ZnIn2S4 (R3m): theory against experiment

### Lattice constant a
| source | value | notes |
|---|---|---|
| r²SCAN+D3(BJ) | 3.873 Å | calculated |
| experiment | 3.87 Å | diffraction |

### Volume
| source | value | notes |
|---|---|---|
| r²SCAN+D3(BJ) | 22.67 Å³/atom | calculated |
| rVV10 | 23.78 Å³/atom | calculated |
| r²SCAN+rVV10 | 22.7 Å³/atom | calculated |
| HSE06+D3 | 22.09 Å³/atom | calculated |
| MACE-MPA-0+D3(BJ) (machine-learned potential) | 22.68 Å³/atom | calculated |
| experiment | 22.90 Å³/atom | diffraction |

### Lattice constant c
| source | value | notes |
|---|---|---|
| r²SCAN+D3(BJ) | 73.27 Å | calculated |
| experiment | 74.15 Å | diffraction |